Formula; Space group; System; experimental value; Functional; Remark; Result
orthorhombic chromium(III) oxide chloride; Pmmn; -; bulk modulus 29 GPa (orthorhombic FeOCl-type layered ambient phase, single crystal, single-crystal x-ray diffraction in diamond anvil cell); rVV10, Reuss's bound, as under hydrostatic pressure; -; bulk modulus 35 GPa
monoclinic BiCdO₂Cl; P2₁/m; -; -; r2SCAN; -; cohesive energy (E_c) 3.45 eV atom⁻¹
cubic strontium boride; Pm-3m; -; -; PBEsol; -; volume 10.4 Å^3/atom
orthorhombic Ba₂InSbSe₅; Cmc2₁; at the r2SCAN+rVV10 geometry; -; DD-r²SCANH with spin-orbit coupling; -; computed minimum direct energy gap 2.23 eV
cubic elpasolite Cs₂KMnF₆; -; -; -; r²SCAN+U; -; volume 18.5 Å^3/atom
B2 LuIr; Pm-3m; -; volume 18.50 Å³/atom (diffraction); PBE+D3; -; volume 18.4 Å^3/atom
orthorhombic Ba₃P₃O₁₀Cl; Pca2₁; -; -; revPBE; -; E_f -2.56 eV atom⁻¹
beryllonite (NaBePO4); P21/c; -; -; r²SCAN+D3; -; E_f -2.70 eV atom⁻¹
alpha-SnSe; Pnma; -; band gap 0.99 eV (orthorhombic (GeS-type, Pnma), single crystal, 20 K, x-polarised optical absorption); B3LYP; -; computed bandgap 2.26 eV
monoclinic potassium orthotungstate; C2/m; -; volume 18.36 Å³/atom (diffraction); HSE06; -; volume 18.9 Å^3/atom
orthorhombic dicalcium germanide; -; -; -; revPBE+D3; -; E_f -0.70 eV atom⁻¹
orthorhombic molybdic anhydride; -; -; -; r2SCAN; the highest of several in any direction; ν_LO(Γ) 1061 cm⁻¹
NaCl-type argentous fluoride; -; -; zone-centre LO phonon 9.6 THz (NaCl structure); PBEsol; the same as without the splitting, since it is a metal in PBEsol; highest phonon frequency as q → 0 including the nonanalytic term 189 cm⁻¹
CaTa2O6; Pnma; -; volume 12.41 Å³/atom (diffraction); revPBE+D3; -; volume 12.5 Å^3/atom
half-Heusler HfNiSn; F-43m; -; band gap 0.49 eV (roughly, above 200 K, from the activation of conduction, on a single crystal); vdW-DF-cx; -; computed bandgap 0.40 eV
karrooite (MgTi2O5); Cmcm; -; -; r2SCAN; -; "elastic stiffness c33 269 GPa; elastic stiffness c44 82.4 GPa; elastic stiffness c66 55.3 GPa"
orthorhombic holmium ferrite; -; -; a = 5.582, b = 7.585, c = 5.268 Å (orthorhombic perovskite, 7 K, Pnma setting, powder X-ray diffraction, on the paper's own axes); r²SCAN0; -; "unit-cell parameter a 5.547 Å; length of lattice vector b 7.554 Å; c 5.227 Å"
ilmenite (iron titanium trioxide); -; -; volume 10.53 Å³/atom (diffraction); BEEF-vdW; -; volume 10.7 Å^3/atom
perovskite YTiO3; Pnma; -; ordered moment 0.753 μB (for Ti, 2 K, neutron powder diffraction); rev-vdW-DF2; -; μ_spin(Ti) 0.62 Bohr magnetons
rock-salt YbS; Fm-3m; -; formation enthalpy -97.9 kcal/mol (298 K); r²SCANh; -; E_f -2.49 eV atom⁻¹
B1 lead monoselenide; -; -; bulk modulus 48.5 GPa; AM05; -; bulk modulus 52 GPa
monoclinic antimonic oxide; C2/c; -; volume 11.37 Å³/atom (diffraction); HSEsol; -; volume 11.2 Å^3/atom
tetragonal ferrous telluride; P4/nmm; -; a = 3.821, c = 6.269 Å (tetragonal); optB88-vdW; -; "unit-cell parameter a 3.751 Å; c 6.524 Å"
Ca3Al2Si3O12; Ia-3d; -; Debye temperature 816 K (single crystal, from elastic constants, mean sound speed from measured single-crystal elastic constants); HSE06+D3; -; T_Debye 843 K
LuFe2O4; R-3m; -; -; r²SCANh; -; E_f -2.46 eV atom⁻¹
antifluorite Li2Se; Fm-3m; -; formation enthalpy -96 kcal/mol (298 K); vdW-DF3-opt2; -; E_f -1.30 eV atom⁻¹
schreibersite (triiron phosphide); -; -; -; revPBE; -; "effective isotropic shear modulus μ 66.7 GPa; isotropic Young's modulus 177 GPa; isotropic Poisson's ratio 0.325; elastic stiffness c11 221 GPa; elastic stiffness c12 152 GPa; elastic stiffness c13 126 GPa"
YAH (yttrium monoaluminate); -; geometry: r2SCAN; -; DD-r²SCANH with spin-orbit coupling; -; computed minimum direct energy gap 7.14 eV
inverse spinel cupric ferrite; Imma; -; CuFe2O4 (spinel, Fd-3m): saturation moment per atom 0.186 μB (from saturation magnetisation); r²SCANh; -; total magnetic moment per atom 0.14 μB/atom
orthorhombic CsCu₂I₃; Cmcm; -; a = 10.548, b = 13.172, c = 6.097 Å (diffraction, on the paper's own axes); PBE; -; "unit-cell parameter a 10.191 Å; length of lattice vector b 13.731 Å; c 6.425 Å"
wurtzite-derived beryllium silicon nitride; -; -; -; r²SCAN+rVV10; -; E_f -1.46 eV atom⁻¹
tetragonal tungsten tetrachloride oxide; I4; -; formation enthalpy -671.1 kJ/mol, or -1.159 eV/atom (tetragonal, 298 K); rVV10; -; E_f -1.41 eV atom⁻¹